## rhombohedral bismuth ferrite
B3LYP results
volume: 13.1 Å³ per atom
measured: volume 12.46 Å³/atom (298 K, diffraction)

## vanadyl molybdate (P4/n), on the r2SCAN+U+rVV10 structure
G0W0@HSE06 results
computed least direct gap: 3.63 eV
measured: optical gap 0.9 eV (direct allowed plot, lower of two edges, photoacoustic spectroscopy)